Computed values

formula & space group & system & functional & remark & result & expt. \\
\hline
YCo2Si & Cmcm & - & HSE06 hybrid DFT & - & calculated band-gap energy 0.00 eV & - \\
rock salt ZrN & Fm-3m & - & vdW-DF3-opt2 & - & bulk elastic modulus 261 GPa & bulk modulus 248 GPa \\
TaNbRu2Co2Al2 & P-4m2 & periodic 1/1 multilayer & SOGGA & - & net spin moment 0.24 μB/atom & - \\
Sc2SeSF2 & Pmm2 & 3 + 3 superlattice & DFT (PBEsol) & - & me* 0.46 m0 & - \\
4H-SnSe2 & - & - & PBEsol+D3 & doubtful: it relaxed to a cell whose proportions differ from the given one's by over 8% & mean atomic volume 24.6 A^3/atom & SnSe2 (P-3m1): volume 25.74 Å³/atom (diffraction) \\
CdHgC2N4 & R-3m & periodic 2/2 multilayer & DFT (PBEsol) & - & enthalpy of formation 0.28 eV per atom & - \\
bct Sn & I4/mmm & - & PET-OMat-S (machine-learned potential) & doubtful: it relaxed to a cell whose proportions differ from the given one's by over 8% & bulk elastic modulus 49 GPa & bulk modulus 56.65 GPa (body-centered tetragonal, high-pressure phase, extrapolated to zero pressure, diamond anvil XRD) \\
Al2SeSBr2 & Pm & - & HSE06+D3 & - & mean atomic volume 26.9 A^3/atom & - \\
Ru2SiGe & R-3m & periodic 4/4 multilayer & r2SCAN meta-GGA & - & calculated band-gap energy 0.00 eV & RuSi0.5Ge0.5 (alloy, P213): band gap 0.2 eV (electrical transport) \\
L21 NbCo2Ga & - & - & SCAN & - & net spin moment 0.50 μB/atom & saturation moment per atom 0.4525 μB (5 K, SQUID magnetometry) \\
InSeH & Pm & - & PET-OMAD-S+D3(BJ) (machine-learned potential) & doubtful: it relaxed to a cell whose proportions differ from the given one's by over 8% & enthalpy of formation -0.26 eV per atom & - \\
post-perovskite CaIrO3 & - & - & HSEsol & doubtful & spin polarisation near the Fermi level -93.80 % & - \\
LiLuPdGe & F-43m & - & DFT (PBEsol) & - & enthalpy of formation -0.75 eV per atom & - \\
CaAuZn & Pnma & - & r2SCAN+SOC & doubtful: it includes the strain energy of another functional's geometry & enthalpy of formation -0.68 eV per atom & - \\
CaMgSn2O6 & Amm2 & periodic 1/1 multilayer & HSE06 hybrid DFT & - & theoretical density 5.729 g/cm^3; average nearest-neighbor distance ⟨dNN⟩ 2.085 Å; lattice parameter a 7.457 Å; lattice parameter b 3.072 Å; cell parameter along the c axis 10.07 Å; average distance between Ca and its 8 nearest neighbours 2.458 Å & - \\
CsKNb2N4 & F-43m & - & SCAN & - & me* 0.37 m0 & - \\